* BaSrHfS4 (Cmmm), (001) biaxial strain, ε_∥ = +1%, ε_⊥ = 0: M08-HX theoretical smallest direct gap 3.996 eV
* cubic aluminum nitride (F-43m), under 6 GPa pressure: HSE06 theoretical smallest direct gap 5.860 eV; vs experiment: AlN (F-43m): smallest direct gap = 5.93 eV (film, spectroscopic ellipsometry)
* RbAlSe2O8 (P-3m1), under 8 GPa pressure: optB88-vdW theoretical smallest direct gap 3.392 eV
* ZrTiPt2Si2 (R3m): HSEsol theoretical smallest direct gap 2.139 eV
* Cd2Al2SiGeO8F2 (C2), uniaxially strained by -2.4% along [010]: PBEsol+D3(BJ) theoretical smallest direct gap 2.625 eV
* AgC5N6H3 (P2_1/c), uniaxially strained by +2.4% along [001]: DD-r2SCANH theoretical smallest direct gap 4.466 eV
* Mg4SiGe3P2As6 (P1), uniaxially strained by +1.5% along [001]: HSEsol theoretical smallest direct gap 1.749 eV
* AgInOS (P2_1/c): evGW0@r2SCAN theoretical smallest direct gap 1.321 eV, median energy of the optical transitions 5.873 eV
* Al5P2Sb3 (Imm2): r²SCAN theoretical smallest direct gap 0.706 eV
* COTe (R3m): rVV10 theoretical smallest direct gap 2.699 eV
* C5Cl8F4N2O (C2/c): HSE06 theoretical smallest direct gap 5.736 eV
* K2NiF4-type calcium orthogermanate (I4/mmm), (100)-plane biaxial strain: +1.5%: PBEsol theoretical smallest direct gap 3.498 eV
* barium hexafluorozirconate (Fm-3m), (110) biaxial strain, ε_∥ = -2.25%, ε_⊥ = 0: r²SCAN theoretical smallest direct gap 7.853 eV
* calcium selenite (P2_1/c), (010)-plane biaxial strain: +1.5%: r²SCAN theoretical smallest direct gap 4.958 eV
* cesium diuranate (C2/m): PBEsol theoretical smallest direct gap 1.555 eV
* C14H8S2 (P2_1/c), at the lattice parameters of C14H8Se2: HSE06+D3(BJ) theoretical smallest direct gap 3.491 eV, shear modulus (Hill average) 3.14 GPa, Young's modulus (Hill average) 8.17 GPa, Poisson's ratio (Hill average) 0.301; vs experiment: unstrained C14H8S2 (P21/c): optical gap = 3.25 eV (powder, absorption edge in diffuse reflectance)